First-principles data

DFT-PBEsol gives Fe3Co [Immm] a D(E) averaged from about 0.2 eV below to about 0.2 eV above E_F of 0.615 states/eV per atom, a ⟨v_F⟩ of 3.920 10⁵ m/s, a spin polarization ratio near the Fermi energy of -4.71 % and a max. atomic spin moment m_s of 2.555 Bohr magnetons.
DFT-PBE predicts that a tantalum-on-tungsten substitution (TaW) in NbW2CN2 [P-6m2] (biaxially strained by -2.4% in the ordered crystal's own (0001) plane, 1 out of 8) (remark: doubtful: it includes the strain energy of another functional's geometry) has a ΔE_sub of -1.39 eV.
PET-OMAD-S+D3(BJ) (machine-learned potential) predicts that BiSbSeTe2 [Pm] has a formation enthalpy of -0.21 eV atom⁻¹.
RPBE predicts that ordered Cd0.2Zn0.8S [R3m] (remark: doubtful: it includes the strain energy of another functional's geometry) has a formation enthalpy of -0.69 eV atom⁻¹.
DFT-PBE predicts that a slab model of the (110) surface of InTe (indium monotelluride) (slab thickness of about 11 Å) has a lattice constant a of 4.429 Å, a cell length b of 6.264 Å, a mean distance to the closest neighbouring atom of 3.079 Å and a thickness excluding van der Waals radii of 8.983 Å.
PBE+D3(BJ) predicts that a 2D slab of ordered InSe0.5S0.5 [R3m] (N = 4 layers) (remark: doubtful) has an E_vac − E_VBM of 5.91 eV.
DFT-HSE06 gives a 2D slab of 1T-tin diselenide [P-3m1] (1 ML) an E_vac − E_VBM of 6.49 eV.
In experiments on SnSe (orthorhombic (GeS-type, Pnma)), the ionisation energy is 4.92 eV ((100) face, XPS secondary cut-off). HSE06@PBE gives a sheet of α-SnSe [Pnma] (2 layers) an E_vac − E_VBM of 4.69 eV.
HSE06@PBE gives the (0001) facet of beta-silicon nitride (7.3-Å-thick slab) an E_vac − E_VBM of 6.67 eV.
DFT-PBE predicts that a titanium-on-hafnium substitution (TiHf) in HfTe2 (hafnium ditelluride) [P-3m1] (1 out of 9) (remark: doubtful: it includes the strain energy of another functional's geometry) has a ΔE_sub of 0.43 eV.
DFT-PBEsol predicts that the (010) surface of Si2CGe [Cm] (6.8 Å film) has a CBM depth below vacuum of 4.71 eV.
HSE06@PBE predicts that neutral antisite sulfur on the molybdenum sublattice (SMo) in a sheet of MoS2 (molybdenum disulfide) (supercell size: 36 atoms) has a theoretical max. energy gap near E_F of 0.819 eV and a theoretical energy of the lowest unoccupied state relative to the highest occupied state of 0.819 eV.
As measured, bulk ZnSe (cubic, F-43m) has a band gap of 2.6 eV. HSE06@PBE predicts that the (110) surface of zinc-blende ZnSe [F-43m] (11.9 Å film) has a theoretical bandgap energy of 2.68 eV.
DFT-r2SCAN predicts that a tellurium-on-arsenic substitution (TeAs) in Be2GeSiAs4 [I-4] (1 out of 16) has a lattice constant a of 5.416 Å, a c-axis lattice parameter of 10.78 Å, an average bond length at the dopant site (4 nearest neighbors) of 2.539 Å and a change in average atomic volume of 1.934 %.
MACE-MPA-0 (machine-learned potential) gives Al substituting for Si in HfPtSi [Pnma] (1 in 8) a ΔE_sub of 0.44 eV.
revPBE gives the (11-20) facet of YScInN3 [P3m1] (10.1-Å-thick slab) a theoretical E_g^dir of 1.070 eV.
r²SCAN+D3(BJ)-ATM predicts that the (010) facet of Nb2Se3 [P21/m] (3.4-Å-thick slab) has a theoretical E_g^dir of 0.184 eV.
PET-OMat-S (machine-learned potential) predicts that NbSiC2 [R3m] has a mean atomic volume of 12.5 A^3/atom.
DFT-PBE predicts that the (111) facet of L12 Ni3Pd [Pm-3m] (8.4-Å-thick slab) has a mean distance to the closest neighbouring atom of 2.526 Å, an extent of the slab's atomic coordinates along the surface normal of 6.449 Å and a shortest nearest-neighbor distance of 2.510 Å.
DFT-PBEsol predicts that the (100) facet of ordered Sc0.75In0.25N [I4/mmm] (6.8-Å-thick slab) has a CBM depth below vacuum of 2.74 eV.
DFT-PBE gives N substituting for O (next to 2 Fe) in Sr2FeO3Cl [P4/nmm] (8.33% N) a M_tot per cell of 17.17 Bohr magnetons and a max. atomic spin moment m_s of 3.596 Bohr magnetons.
LAK predicts that the neutral oxygen vacancy (VO) in ReO3-type tungsten trioxide (supercell size: 32 atoms, chemical potential limit: O-rich) (remark: doubtful: it includes the strain energy of another functional's geometry) has a ΔE_f of 3.81 eV.
DFT (LDA) gives the neutral cadmium vacancy (VCd) (site 3 of 3) in Cd3HgSe2Te2 [P3m1] (32-atom supercell, referenced to the pure elements) a ΔE_f of 2.29 eV.
DFT-PBE predicts that Fe4Pt4Ni3Pd [P1] has a D(E) averaged from about 0.4 eV below to about 0.4 eV above E_F of 0.940 states/eV per atom, a spin polarization ratio near the Fermi energy of -51.05 %, a max. atomic spin moment m_s of 3.006 Bohr magnetons and a formation energy referenced to the Cm phases of FePtNi and FePtPd of 5.351 meV/atom.